Calculated properties

Q: What does HSE give for the cesium gold selenide CsAuSe$_{3}$ (space group C2/c) ([001], [010] shear strain component = +3.6%)?
A: The computed direct band gap is 1.810 eV.

Q: What does BLYP give for the lanthanum tin oxide La$_{3}$SnO (space group Imm2)?
A: The formation enthalpy is -1.49 eV/atom.

Q: What does BLYP give for MgLaPt intermetallic (space group P4/nmm)?
A: The electronic DOS in a window of about ±0.2 eV centered on the Fermi energy is 0.698 states/eV per atom.

Q: What does HSE give for monoclinic ordered In₀.₂₅Ga₀.₂₅Al₀.₅As₀.₅Sb₀.₅ (space group P2)?
A: The calculated density is 4.806 g/cc, the average nearest-neighbour interatomic distance is 2.559 angstrom, the a-axis length is 6.006 angstrom, the cell length b is 6.033 angstrom, the lattice parameter c is 6.026 angstrom and the conventional unit cell angle β is 90.21 °.

Task: estimate the r2SCAN+D3(BJ)-ATM result for the lithium tantalum oxide LiTaO$_{3}$ (space group C2/m) (remark: without LO-TO splitting).
Answer: highest-frequency Γ mode without LO–TO splitting 906 cm-1

Task: estimate the HSE result for the cadmium indium oxide Cd$_{2}$In$_{2}$O$_{5}$ (space group R3m).
Answer: formation enthalpy -1.31 eV/atom

Q: What does PET-OMAD-S+D3(BJ) (machine-learned potential) give for Ga6Se5S (space group P3m1) (+1.6% uniaxial strain along [1-100])?
A: The strain energy per atom is 1.589 meV atom⁻¹ and the tension-positive uniaxial stress is 1.389 GPa.

Task: estimate the PET-OMAD-S (machine-learned potential) result for Cd$_{4}$HgSeTe$_{4}$ (space group I-4m2).
Answer: formation enthalpy -0.36 eV/atom

Task: estimate the HSE result for MgPd$_{2}$Cd$_{3}$ intermetallic (space group P6/mmm) (at the lattice parameters of MgPd$_{2}$Zn$_{3}$) (remark: without LO-TO splitting).
Answer: highest-frequency Γ mode without LO–TO splitting 355 cm-1

Q: What does DD-r2SCANH give for the cesium lead chloride CsPbCl$_{3}$ (space group I4/mcm)?
A: The computed band gap is 4.05 eV.

Q: What does vdW-DF2 give for the hafnium palladium silicide Hf$_{2}$PdSi$_{2}$ (space group Immm)?
A: The formation enthalpy is -0.54 eV/atom.

Q: What does r2SCANh give for zincblende GaN (biaxial ε$_{∥}$ = -2.4%, (001) plane)?
A: The computed direct band gap is 2.920 eV.
Measurements on unstrained GaN (zincblende, F-43m) find a band gap of 3.3 eV (0 K).

Task: estimate the HSEsol result for the strontium lanthanum oxide SrLaO$_{4}$ (space group Cm) (biaxial ε$_{∥}$ = +2.25%, (100) plane).
Answer: volume 16.3 Å^3/atom

Q: What does PET-OMat-S (machine-learned potential) give for MnIrGa intermetallic (space group I4mm) (remark: not the ground state)?
A: The stiffness matrix element C44 is 85.43 GPa, the isotropic Poisson ratio (VRH) is 0.325, the speed of sound (longitudinal, polycrystalline) is 5.056 km s⁻¹, the speed of sound (shear waves, polycrystal) is 2.576 km s⁻¹ and the elastic Debye temperature θ$_{D}$ is 363.3 K.

Task: estimate the r²SCAN result for RbCsAg$_{3}$AuSb$_{2}$ (space group Cm).
Answer: frequency of the lowest Γ-point optical mode (negative values denote imaginary frequencies) 24.70 cm-1

Q: What does HSE give for CuTi$_{2}$Sb$_{2}$P (space group Cm)?
A: The electronic DOS in a window of about ±0.4 eV centered on the Fermi energy is 0.414 states/eV per atom and the mixing enthalpy with respect to P-4m2 CuTi$_{2}$Sb$_{3}$ and P-4m2 CuTi$_{2}$P$_{3}$ is 93.56 meV atom⁻¹.

Task: estimate the r²SCAN result for the vanadium tungsten nitride VWN$_{2}$ (space group P-62m).
Answer: calculated density 11.58 g/cc, average nearest-neighbour interatomic distance 2.124 angstrom, a-axis length 4.871 angstrom, lattice parameter c 5.500 angstrom, mean nearest-neighbour (NN) distance of tungsten for a coordination number of 6 2.130 angstrom and mean nearest-neighbour (NN) distance of vanadium for a coordination number of 6 2.125 angstrom

Task: estimate the r²SCAN result for the rubidium sodium niobium oxide Rb$_{2}$NaNbO$_{4}$ (space group I-42m).
Answer: stiffness matrix element C11 35.98 GPa, stiffness matrix element C12 27.89 GPa, stiffness matrix element C13 30.01 GPa, stiffness matrix element C33 86.86 GPa and stiffness matrix element C44 -4.12 GPa

Task: estimate the GGA-PBEsol result for GeSi$_{5}$ (space group I-4m2) (ε_[001] = -2.4%, uniaxial) (remark: doubtful: the gap is so narrow that the bands may be crossed or inverted).
Answer: computed direct band gap 0.175 eV

Q: What does HSE give for SiO$_{2}$ (space group I4/m)?
A: The frequency of the lowest Γ-point optical mode (negative values denote imaginary frequencies) is 242.3 cm-1.

Q: What does HSE give for BaCu intermetallic (space group Cmcm) (remark: doubtful: it relaxed to a cell whose proportions differ from the given one's by over 8%)?
A: The volume is 36.3 Å^3/atom.

Q: What does DFT-LDA give for Pb$_{2}$Sb$_{2}$O$_{7}$ (space group C2/m)?
A: The volume is 17.8 Å^3/atom.
Measurements on Pb2Sb2O7 (Fd-3m) find a volume of 12.78 Å³/atom (diffraction).

Q: What does GGA-PBEsol give for V$_{5}$W$_{3}$ intermetallic (space group Cmmm)?
A: The frequency of the lowest Γ-point optical mode (negative values denote imaginary frequencies) is 139.4 cm-1, the λ is 0.596 and the electron MFP at 300 K is 4.927 nm.

Task: estimate the GGA-PBEsol result for Hf$_{2}$GeC (space group P4/mmm) (remark: doubtful: the cell and its end members may not have kept one structure).
Answer: mixing enthalpy with respect to Fm-3m HfC and Fm-3m HfGe 471.8 meV atom⁻¹

Task: estimate the r²SCAN result for the lutetium manganese nickel germanide Lu$_{2}$Mn$_{3}$NiGe$_{4}$ (space group C222) (remark: doubtful; without LO-TO splitting).
Answer: highest-frequency Γ mode without LO–TO splitting 294 cm-1

Task: estimate the r²SCAN result for PtAl intermetallic (space group Pnma) (remark: doubtful: it relaxed to a cell whose proportions differ from the given one's by over 8%).
Answer: formation enthalpy -1.01 eV/atom
Measurements on PtAl (P213) find a formation enthalpy of -47.95 kcal/mol (298 K).

Q: What does PBEsol+DMFT give for the nickel indium sulfide NiIn$_{2}$S$_{4}$ (space group C2/m)?
A: The computed band gap is 0.96 eV.

Q: What does r²SCAN give for Pt3Pd3Ag3CdIn2 (space group Cmm2)?
A: The frequency of the lowest Γ-point optical mode (negative values denote imaginary frequencies) is 63.39 cm-1.

Q: What does HSE give for CaCoGeSi2 (space group I4mm)?
A: The stiffness matrix element C33 is 193.8 GPa, the stiffness matrix element C44 is 33.68 GPa, the isotropic Poisson ratio (VRH) is 0.337, the speed of sound (longitudinal, polycrystalline) is 5.849 km s⁻¹, the speed of sound (shear waves, polycrystal) is 2.902 km s⁻¹ and the elastic Debye temperature θ$_{D}$ is 383.9 K.

Task: estimate the r2SCAN+SOC result for SrAuSn (space group P4/nmm) (on the lattice of SrRhSn) (remark: doubtful: the average over energy may be far from the value at the Fermi level itself, and can even change the other way).
Answer: electronic DOS in a window of about ±0.2 eV centered on the Fermi energy 0.575 states/eV per atom

Q: What does r²SCAN give for In$_{2}$Ga$_{3}$SbAs$_{4}$ (space group R3m)?
A: The calculated density is 5.434 g/cc, the average nearest-neighbour interatomic distance is 2.531 angstrom, the a-axis length is 4.193 angstrom, the lattice parameter c is 51.80 angstrom and the average of the 4 shortest interatomic distances from the Sb site is 2.708 angstrom.

Q: What does r2SCAN+rVV10 give for face-centered cubic Au (biaxial ε$_{∥}$ = -3%, (111) plane)?
A: The volume is 17.0 Å^3/atom.
Measurements on unstrained Au (Fm-3m) find a volume of 16.88 Å³/atom (293 K, diffraction).